calcium gold silicide (CaAu2Si2) (No. 139), (103) slab by r2SCAN -> surface energy σ 0.81 J/m^2
BiZnO2Cl (No. 11) by r²SCAN+rVV10 -> magnetic moment 0.00 μB/atom
lanthanum nickel germanide (LaNiGe) (No. 129) by r²SCAN+rVV10 -> crystal density 7.26 g/cc, energy above the convex hull of competing phases 47 meV atom⁻¹, cohesive energy E_c 5.12 eV atom⁻¹, electronic DOS g(E_F) 0.77 per eV per atom
thallium gallium fluoride (TlGaF6) (No. 47) by HSE06 -> computed E_g (direct) 3.67 eV
intermetallic Y3Cu2Al7 (No. 166) by r2SCAN -> magnetic moment 0.00 μB/atom
plutonium palladium silicide (PuPdSi3) (No. 107) by r2SCAN -> heat of formation -0.58 eV atom⁻¹
(211)-oriented cubic antiperovskite Ca3SiO surface by PBE -> surface energy σ 0.90 J/m^2
Mg-MOF-74 with Ni substituted at 3 of the six metal sites and Cl on the linker rings by PBE-D4 -> PH3 binding energy 107 kJ/mol, CO2 binding energy 49.0 kJ/mol, D_i 9.76 Å, PLD 8.2 Å
CsIr2Si2 (Fddd), (101) surface by r2SCAN -> surface energy σ 0.59 J/m^2
InSe: monolayer InSe with 2 O and 1 H added, and 1 In and 1 Se removed, structure ebeb1c by PBEsol -> ΔE vs. initial structure -0.30 eV
thallium samarium indium selenide (Tl7Sm6InSe14) (No. 148) by the Hubbard-I limit (on PBEsol, with multiplets scaled to measurement) -> f-ion oxidation state (Hubbard-I) 3, Hubbard-I charge-transfer energy Δ_CT (filled bands → f shell) 1.9 eV
Li11Ta3O12F2 (No. 12) by HSE06 -> computed E_g (direct) 5.25 eV
strontium zinc silicide (SrZnSi) (No. 194), (0001) slab by PBE -> PBE-calculated energy barrier ΔE‡ for splitting an incoming NH3 gas molecule 0.00 eV, PBE dissociation barrier of adsorbed NH3 0.62 eV, PBE energy of the NH3 dissociation TS relative to the gas-phase molecule and clean surface -0.08 eV, molecular adsorption energy of NH3 (PBE) -0.70 eV, PBE dissociative adsorption energy of NH3 with fragments on adjacent sites -1.36 eV
magnesium iridium indium boride (MgIr5In2B2) (No. 127) by r2SCAN -> magnetic moment 0.00 μB/atom
lithium zinc indium oxide (Li2ZnIn2O5) (No. 8) by r2SCAN -> magnetic moment 0.00 μB/atom
cesium bismuth chloride (Cs3Bi2Cl9) (No. 160) by r²SCAN+rVV10 -> crystal density 4.18 g/cc, energy above the convex hull of competing phases 7 meV atom⁻¹, cohesive energy E_c 3.16 eV atom⁻¹; vs expt.: Cs3Bi2Cl9 (Pnma): density = 3.848 g/cm³ (298 K)
SrRu2C2 (Fddd) by r2SCAN -> computed band gap 0.00 eV
zirconium rhodium antimonide (ZrRhSb) (No. 216) by r²SCAN+rVV10 -> heat of formation -1.13 eV atom⁻¹
TiN/2.1-nm HfO2/0.5-nm SiO2 with 1 cap-plane Ta, 3 oxygen-plane N and 4 contact-plane Hf atoms by Tsu-Esaki tunnelling with the PBEsol/HSE06 barrier and PBEsol band mass -> log10 of the gate leakage current density -3.59 A/cm²
iridium zinc boride (Ir2ZnB2) (No. 139) by r2SCAN -> crystal density 14.13 g/cc, cohesive energy E_c 5.81 eV atom⁻¹, electronic DOS g(E_F) 0.232 per eV per atom
HgS2O7 (No. 15) by HSE06+D3 -> average volume per atom 14.6 Å³/atom
scandium nickel silicide (ScNiSi2) (No. 63) by r2SCAN -> average volume per atom 14.7 Å³/atom
lanthanum arsenide (La2As) (No. 139) by PBE -> heat of formation -0.98 eV atom⁻¹
cesium rhodium iodide (Cs3Rh2I9) (No. 164) by r²SCAN+rVV10 -> magnetic moment 0.00 μB/atom
SiO2: α-quartz with 1 Al and 1 H added, and 2 O and 1 Si removed, in charge state +2, structure 96ef3a by PBEsol -> ΔE vs. initial structure -1.94 eV
Y3S7 (Im-3m) by r2SCAN -> heat of formation -1.40 eV atom⁻¹
zinc titanium vanadium oxide (ZnTiV2O8) (No. 12) by r2SCAN -> heat of formation -2.57 eV atom⁻¹
nickel silver germanide (Ni3Ag4Ge) (No. 147), spin-paired calculation by r²SCAN+rVV10 -> heat of formation -0.04 eV atom⁻¹
tin silicide (SnSi37) (No. 146) by r2SCAN -> magnetic moment 0.00 μB/atom
NbICl (No. 216) by HSE06+D3 -> computed band gap 2.21 eV
ZrTe2Se (No. 11) by rev-vdW-DF2 -> magnetic moment 0.00 μB/atom
indium tin tantalum oxide (InSn2TaO8) (No. 12) by HSE06 -> computed E_g (direct) 4.09 eV